At the SevenNet-l3i5 (machine-learned potential) level, ZrRhAl5 (P4/mmm) shows a lowest ω_opt(Γ) (< 0 if imaginary) of 98.26 cm-1. According to MACE-MPA-0 (machine-learned potential), Li₂GeO₃ (lithium metagermanate) (Imm2) has a shear modulus (VRH average) of 39.12 GPa, an E_VRH of 99.77 GPa, a νH of 0.275, a longitudinal sound velocity vl (polycrystalline) of 6.141 km/s, a transverse elastic wave velocity in the polycrystal of 3.420 km/s and a Debye temperature (elastic) of 507.8 K. According to DFT-LDA, Zn₂CaO₃ (Immm) (remark: without LO-TO splitting) has a highest optical phonon frequency at Γ of 651 cm-1. At the PBEsol0 level, zinc blende Si₀.₅Ge₀.₅ (F4̄3m) shows a calculated E_gap of 1.7 eV. Experimentally, Si0.5Ge0.5 (alloy, amorphous) has an optical gap of 1.45 eV (film, hydrogenated a-Si,Ge:H, about 50 at.% Ge, glow discharge, Tauc plot). According to DFT-LDA, NiTaTe₅ (Cmcm) has a cell volume per atom of 25 Å³ per atom. According to rVV10, C₅H₄O₃ (P2₁/c) has a cell volume per atom of 10 Å³ per atom. In the lab, it shows a volume of 10.32 Å³/atom (293 K, diffraction). At the r2SCAN+rVV10 level, Sc₂SeTe₂ (R3̄m) shows a lattice parameter a of 3.995 Å, a unit cell dimension c of 29.79 Å, a ρ of 5.130 g/cm³ and a mean nearest-neighbour (NN) spacing of 2.826 Å. At the r2SCAN meta-GGA level, SnSeO₅ (C2/c) shows a shortest bond length from Sn to its first coordination sphere of 1.933 Å and a longest Sn–X distance (X = first-shell neighbor) of 2.150 Å. At the PET-OMat-S (machine-learned potential) level, InPt₂Y₂ (Immm) shows a B0 of 102 GPa. At the r2SCAN meta-GGA level, HgZnPd₁₂Fe₂ (I4/mmm) (treated as non-magnetic) (remark: doubtful: it includes the strain energy of another functional's geometry) shows an energy difference E − E(FM start) of 2268 meV per Fe atom. According to TASK, SnTi₂PbO₆ (Fm3̄m) (remark: doubtful) has an electron effective mass m* of 0.74 m_0. At the r2SCAN meta-GGA level, PbMgP₂ (I4̄2d) (uniaxially strained by +2.4% along [001], zero transverse strain) shows a calculated E_gap of 0.6 eV.